First-principles data

1. (110)-oriented B2 ScCu surface, d_slab = 4.6 Å: GGA-PBE theoretical band gap 0.00 eV; vs experiment: bulk ScCu (CsCl type, Pm-3m): band gap 0 eV (a metal, no gap)
2. Cd3MnZn2O6 (#8): TPSS theoretical band gap 0.00 eV
3. LaGaO3 (Imma): GGA-PBEsol theoretical band gap 3.47 eV; vs experiment: LaGaO3 (Pnma): band gap 4.4 eV
4. Zn2Al5 (#12): rSCAN theoretical band gap 0.00 eV
5. rutile MgF2 (P42/mnm), (101) surface, 5.2 Å film: HSE06@PBE theoretical band gap 8.31 eV; vs experiment: bulk MgF2 (P42/mnm): band gap 12.2 eV
6. theta-Al2O3: PBE+D3(BJ) theoretical band gap 4.66 eV; vs experiment: band gap 7.4 eV (θ)
7. Sc2AlInN4 (Pmm2): GW (G0W0 from PBE) theoretical band gap 2.40 eV
8. In3Ga2As5 (Cm), (010) surface, 6.4 Å film: PBE+D3(BJ) theoretical band gap 0.50 eV